First-principles data

* EuRbAsS<sub>3</sub> (P2<sub>1</sub>/c, No. 14): PBEsol lattice constant a 9.045 Å, lattice constant b 8.108 Å, lattice constant c 8.622 Å, β of the conventional cell 104.0 ° [measured: a = 9.079, b = 8.367, c = 8.675 Å (single crystal, 100 K, single-crystal X-ray diffraction, on the paper's own axes)]
* H<sub>4</sub>MnO<sub>2</sub>Br<sub>2</sub> (C2/m, No. 12), neutral V<sub>H</sub>, 36-atom cell: PBEsol (remark: not the ground state) net spin moment of the cell 19 μB, largest spin moment on one atom 4.207 μB
* scandium sulfide Sc<sub>6</sub>S<sub>5</sub> (C2/m, No. 12), (110)-oriented surface, 15.5 Å film: r2SCAN+D3(BJ) calculated band gap 0.00 eV
* iridium platinum germanide IrPtGe<sub>4</sub> (I4<sub>1</sub>/amd, No. 141): PET-OMAD-S (machine-learned potential) bulk modulus 129 GPa
* TaSr<sub>4</sub>SbN<sub>2</sub>O<sub>6</sub> (Amm2, No. 38): SCAN (remark: doubtful: it includes the strain energy of another functional's geometry) energy of mixing from Sr2TaNO3 and Sr2SbNO3 in the Cmcm structure -30.53 meV/atom
* titanium ruthenium germanide TiRuGe (Pnma, No. 62): BEEF-vdW density of states within about 0.4 eV of the Fermi level 0.603 states/eV per atom
* B8 AlAs, Si<sub>Al</sub>, 1 in 18: BEEF-vdW density of states within about 0.4 eV of the Fermi level 0.212 states/eV per atom
* cesium calcium bromide CsCaBr<sub>3</sub> (Cmcm, No. 63), Rb<sub>Cs</sub>, 1 in 6: PBEsol calculated widest gap near the Fermi level 4.342 eV, calculated gap between filled and empty levels 4.342 eV